First-principles data

## ZnIn2Te4 (I-4)
HSE06 results
calculated band gap: 1.73 eV
experiment: band gap = 1.4 eV (roughly, a direct gap, at an unstated temperature, by optical absorption)

## Y2HfO5 (Cmcm)
HSE06 results
calculated band gap: 5.79 eV